Computed values

Q: What does LDA give for SnSb2Te4 (R-3m)?
A: The volume is 30.8 Å³/atom.
Experiment gives SnSb2Te4 (R-3m) a volume of 31.94 Å³/atom (diffraction).

Task: estimate the PBEsol result for ZnGeN2 (R3m).
Answer: volume 11.5 Å³/atom
In the lab, ZnGeN2 (Pna21) shows a volume of 11.40 Å³/atom (diffraction).

Q: What does PBE+U give for ordered Zr0.25Ti0.75O2 (C222)?
A: The volume is 12.7 Å³/atom.

Task: estimate the PBE+D3(BJ) result for rhombohedral K2Sn2O3.
Answer: volume 21.2 Å³/atom
Measurements on it find a volume of 21.28 Å³/atom (diffraction).